First-principles data

* TiNi (P4/nmm, no. 129): AM05 volume 13.1 Å³ per atom [lab value: TiNi (P21/m): volume = 13.69 Å³/atom (diffraction)]
* cubic diamond (C), +2.4% biaxial strain in the (110) plane: SCC-DFTB (tight binding) volume 5.9 Å³ per atom [lab value: unstrained C (Fd-3m): volume = 5.67 Å³/atom (303 K, diffraction)]
* diamond cubic Si (Fd-3m): PBEsol volume 20.1 Å³ per atom [lab value: volume = 20.02 Å³/atom (diffraction)]
* HfSSe (P3m1), -3% biaxial strain in the (0001) plane: rev-vdW-DF2 volume 22.4 Å³ per atom
* Se₅S₃ (P1, no. 1), at 8 GPa: r2SCAN+D3(BJ) volume 21.1 Å³ per atom
* CsKSb₂SSe₃ (P1, no. 1), -1.5% biaxial strain in the (001) plane: LDA volume 32.0 Å³ per atom
* Zn₃SSe₂ (P3m1, no. 156): HSE06 volume 22.1 Å³ per atom
* Ba2HFI2 (P-4m2): optPBE-vdW volume 29.5 Å³ per atom